DFT results

Experiment gives HfTiO4 (orthorhombic alpha-PbO2 type, disordered, Pbcn) a formation enthalpy of -3.513 eV/atom (powder, 298 K, oxide-melt solution calorimetry with tabulated oxide enthalpies). According to LDA, hafnium titanate (HfTiO4) (P-4m2, No. 115) has a ΔHf of -3.54 eV/atom.
At the PBEsol level, Co2IrPd2Si5 (P4mm) shows a ΔHf of -0.41 eV/atom.